DFT results

| Formula | Space group | Case | expt. | Method | Remark | Result |
|---|---|---|---|---|---|---|
| Mn4BC | P4/mcc | 1 + 1 superlattice | - | DFT-r2SCAN | - | DOS within ~0.4 eV of E_F 1.086 states/eV per atom |
| Nb2S3 | P21/m | - | - | DFT-PBEsol | doubtful: the cell's symmetry or starting geometry may have kept it from a lower structure | DOS within ~0.4 eV of E_F 0.463 states/eV per atom |
| TiNbCoNiCu2 | P-3m1 | 2 + 2 superlattice | - | DFT-r2SCAN | - | DOS within ~0.4 eV of E_F 0.842 states/eV per atom |
| MoWCr10 | Pmmm | 1 + 1 superlattice | - | BEEF-vdW | - | DOS within ~0.4 eV of E_F 0.791 states/eV per atom |
| CoIn2 | P4/mmm | - | - | DFT-r2SCAN | - | DOS within ~0.4 eV of E_F 0.630 states/eV per atom |
| Ni3Sn | P63/mmc | - | - | LAK | doubtful: the average over energy may be far from the value at the Fermi level itself, and can even change the other way | DOS within ~0.4 eV of E_F 0.795 states/eV per atom |
| RuPtCoNi2Al3 | R3m | superlattice with 2/2 periodicity | - | DFT-HSE06 | - | DOS within ~0.4 eV of E_F 0.286 states/eV per atom; near-E_F spin polarization -14.01 %; largest on-site spin moment 2.288 Bohr magnetons |
| Mo2CoNi | Pmm2 | - | - | r2SCAN+rVV10 | - | DOS within ~0.4 eV of E_F 0.806 states/eV per atom |
| ordered ZnPbP0.5Sb0.5Bi | P1 | - | - | DFT-PBEsol | - | DOS within ~0.4 eV of E_F 0.246 states/eV per atom |
| ScAuCd | P4/mmm | - | - | DFT-r2SCAN | - | DOS within ~0.4 eV of E_F 0.480 states/eV per atom |
| Mn2VSi | F-43m | - | - | rMS-RPBEl | - | DOS within ~0.4 eV of E_F 0.714 states/eV per atom; near-E_F spin polarization 25.83 %; largest on-site spin moment 2.330 Bohr magnetons |
| CrMoP2 | P-3m1 | 3 + 3 superlattice | - | DFT-r2SCAN | - | DOS within ~0.4 eV of E_F 0.506 states/eV per atom |
| NbPtSi | Pnma | - | - | r2SCAN+rVV10+SOC | - | DOS within ~0.4 eV of E_F 0.526 states/eV per atom |
| TiTa | Pmmn | - | - | DFT (LDA) | - | DOS within ~0.4 eV of E_F 1.446 states/eV per atom |
| Hf4Co2NiPd | Pmm2 | 1 + 1 superlattice | - | LAK | - | DOS within ~0.4 eV of E_F 0.681 states/eV per atom |
| Ru3P2 | P-3m1 | - | - | DFT-r2SCAN | - | DOS within ~0.4 eV of E_F 0.539 states/eV per atom |
| A15 V3Pd | Pm-3n | - | - | GAM | - | DOS within ~0.4 eV of E_F 1.450 states/eV per atom |
| ordered LaPd2SbAs0.5P0.5 | P-4m2 | superlattice with 1/1 periodicity | - | DFT-PBEsol | - | DOS within ~0.4 eV of E_F 0.370 states/eV per atom |
| PtCu3 | I4/mmm | - | - | DFT (LDA) | - | DOS within ~0.4 eV of E_F 0.332 states/eV per atom |
| NbMoS4 | R-3m | superlattice with 2/2 periodicity | - | r2SCAN+D3(BJ) | - | DOS within ~0.4 eV of E_F 0.478 states/eV per atom |
| PdAuSn8 | C222 | superlattice with 1/1 periodicity | - | SCAN | - | DOS within ~0.4 eV of E_F 0.373 states/eV per atom |
| CdPbZr6 | P4/nmm | superlattice with 2/2 periodicity | - | DFT-r2SCAN | - | DOS within ~0.4 eV of E_F 0.922 states/eV per atom |
| Hf3Ti3Au2 | Pmmm | 1 + 1 superlattice | - | DFT (LDA) | - | DOS within ~0.4 eV of E_F 0.962 states/eV per atom |
| Ir3PtCoNi | Pc | superlattice with 2/2 periodicity | - | DFT-HSE06 | - | DOS within ~0.4 eV of E_F 0.597 states/eV per atom |
| Zr6GeBi2 | P-6 | - | - | GAM | doubtful: it relaxed to a cell whose proportions differ from the given one's by over 8% | DOS within ~0.4 eV of E_F 0.797 states/eV per atom |
| MnCoFe2Al8 | P4/mmm | superlattice with 1/1 periodicity | - | DFT-PBEsol | - | DOS within ~0.4 eV of E_F 0.430 states/eV per atom; near-E_F spin polarization -36.29 %; Hill-averaged shear modulus G_H 98.16 GPa; Hill-averaged Young's modulus 242.7 GPa; elastic stiffness c11 225.5 GPa; elastic stiffness c12 134.7 GPa |
| vanadium aluminium carbide MAX phase | - | - | - | BEEF-vdW | - | DOS within ~0.4 eV of E_F 0.581 states/eV per atom |
| LaNi | P63/mmc | - | - | MVS | - | DOS within ~0.4 eV of E_F 0.954 states/eV per atom |
| NpAl2 | P6/mmm | - | NpAl2 (Fd-3m): ordered moment 1.52 μB (polycrystal, for Np, 237Np Mössbauer hyperfine field) | PBEsol+SOC | - | DOS within ~0.4 eV of E_F 1.380 states/eV per atom; largest on-site spin moment 2.968 Bohr magnetons; maximum absolute site-resolved orbital moment m_orb 2.403 Bohr magnetons |
| Cu4Sn2BiSb | P-6m2 | 1 + 1 superlattice | - | MS2 | - | DOS within ~0.4 eV of E_F 0.379 states/eV per atom |
| Ti2Ta2C3 | C2/m | - | - | DFT-r2SCAN | - | DOS within ~0.4 eV of E_F 0.349 states/eV per atom |
| CaTiSb2 | R-3m | - | - | DFT-r2SCAN | - | DOS within ~0.4 eV of E_F 0.401 states/eV per atom |